Formula; Space group; System; Functional; Remark; Result; experiment
Fe3CoPt3Ni5; Pmm2; -; optB86b-vdW; -; atomic volume 12.2 Å³/atom; -
CrTaN2; R-3m; -; DFT (LDA); -; "electronic density of states near the Fermi level (within about 0.2 eV) 0.481 states/eV per atom; mean Fermi speed 5.361 10⁵ m/s; electron spin polarization in an energy window around EF -12.79 %; largest atomic spin magnetic moment 1.700 Bohr magnetons"; -
SnSi2Ge3; P3m1; at 3 GPa; LDA (VWN); -; electronic density of states near the Fermi level (within about 0.2 eV) 0.072 states/eV per atom; -
MgSc2C2; P-6m2; -; AM05; -; frequency of the lowest Γ-point optical mode (negative values denote imaginary frequencies) 109.0 cm-1; -
Co6GeSi; P4/mmm; -; DFT (PBE); -; "electronic density of states near the Fermi level (within about 0.2 eV) 1.488 states/eV per atom; electron spin polarization in an energy window around EF -79.34 %; largest atomic spin magnetic moment 1.147 Bohr magnetons"; -
GdY3Fe4O12; Pm; -; PBE+U; -; net magnetization 0.35 μ_B/atom; -
La2Ru6SiGe3; P-6m2; -3.6% biaxial strain in the (0001) plane, other dimensions held; DFT (PBE); doubtful; E_strain 53.45 meV atom⁻¹; -
Co (cobalt); Im-3m; -; DFT (PBE); doubtful: the cell is unstable against strain in DFT; "single-crystal elastic constant C11 184.6 GPa; single-crystal elastic constant C12 215.7 GPa; single-crystal elastic constant C44 133.8 GPa"; -
CaSb2O6; P-31m; on the lattice of PbSb2O6; DFT (PBEsol); -; static k value 12.3; -
rutile-type zirconia; -; biaxially strained by +1.2% in the (001) plane; DFT (LDA); -; calculated energy gap 3.48 eV; ZrO2 (phase not stated): band gap = 5.8 eV (gate oxide)
Pb4SSe2Te; C2/m; +2% strain applied along the [010] axis; DFT (PBEsol); -; atomic volume 29.1 Å³/atom; -
Si5C4Ge; R3m; -; DFT (LDA); -; "a-axis length 3.039 Å; c 44.31 Å; ρ_calc 3.670 g cm⁻³; mean distance to the closest neighbouring atom 1.930 Å"; -
Fe6B2Sn5; Amm2; -; DFT (PBE); -; atomic volume 14.8 Å³/atom; -
K2PtH4; I4/mmm; -; DFT (PBE); -; atomic volume 18.8 Å³/atom; -
TaNb5N6; P3m1; -; DFT (PBE); -; atomic volume 13.2 Å³/atom; -
CuCrNI; R3m; at 2 GPa; rev-vdW-DF2; not the ground state; "a-axis length 3.407 Å; c 20.18 Å; ρ_calc 6.298 g cm⁻³; mean distance to the closest neighbouring atom 2.116 Å; minimum first-shell coordination distance d_min of Cu 1.905 Å; longest Cu–X distance (X = first-shell neighbor) 1.905 Å"; -
cubic potassium antimonide; Fm-3m; at 1 GPa; GW (G0W0@LDA); -; calculated smallest direct gap 2.117 eV; K3Sb (cubic, Fm-3m): band gap = 1.4 eV (p-type)
SiGe5N8; Pm; +0.8% biaxial strain in the (001) plane; DFT (PBE); doubtful; orientationally averaged effective hole mass (harmonic average) 1.684 m0; -
Pt4CoAl3; P3m1; at the lattice parameters of Rh4CoAl3; DFT (PBE); -; net magnetization 0.12 μ_B/atom; -
InGa2P3; P63mc; -; HSE06+D3(BJ); -; calculated energy gap 1.68 eV; -
tetragonal NbRu; -; at 6 GPa; DFT (PBE); -; atomic volume 15.6 Å³/atom; NbRu (P4/mmm) at ambient pressure: volume = 15.21 Å³/atom (diffraction)
Sc2In3GaN6; P4mm; +1.2% uniaxial strain along [001]; DFT (PBE); -; "E_strain 0.923 meV atom⁻¹; uniaxial normal stress (compression negative) 2.071 GPa"; -
Ge2TiSnO6; R3m; -; hybrid DFT (HSE06); -; calculated energy gap 2.49 eV; -
orthorhombic tungsten diphosphide; -; [010]–[001] shear strain: +2.4%; DFT (PBEsol); -; "mean distance to the closest neighbouring atom 2.265 Å; minimum first-shell coordination distance d_min of W 2.460 Å; longest W–X distance (X = first-shell neighbor) 2.503 Å"; -
InBPSb; R3m; -; DFT (PBEsol); -; frequency of the lowest Γ-point optical mode (negative values denote imaginary frequencies) 63.13 cm-1; -
InAlN2; Pmn21; -; DFT (PBEsol); -; "a-axis length 3.298 Å; b-axis lattice constant 5.838 Å; c 5.295 Å; ρ_calc 5.532 g cm⁻³; mean distance to the closest neighbouring atom 1.951 Å"; -
Ti2VS2Se4; P3m1; +0.75% strain applied along the [1-100] axis; PBE+D3(BJ); -; atomic volume 19.2 Å³/atom; -
MgSiN2; R3m; -; HSEsol; -; calculated smallest direct gap 2.639 eV; MgSiN2 (Pna21): smallest direct gap = 6.35 eV (film, optical transmittance)
Ru4Cu3Al3; C2/m; -; DFT (r2SCAN); -; "minimum first-shell coordination distance d_min of Al 2.521 Å; longest Al–X distance (X = first-shell neighbor) 3.094 Å"; -
TaTiO4; Cmmm; biaxially strained by +0.75% in the (100) plane; WC; -; "electronic density of states near the Fermi level (within about 0.2 eV) 0.536 states/eV per atom; electron spin polarization in an energy window around EF 55.57 %; largest atomic spin magnetic moment 0.493 Bohr magnetons"; -
Ca2ZnN2; I4/mmm; -1.2% strain applied along the [110] axis; optB88-vdW; -; "E_strain 1.107 meV atom⁻¹; uniaxial normal stress (compression negative) -1.835 GPa"; -
ZrSnTe4; -; free-standing 2D crystal, biaxially strained in plane by +3.2%; DFT (PBE); -; work function 5.39 eV; -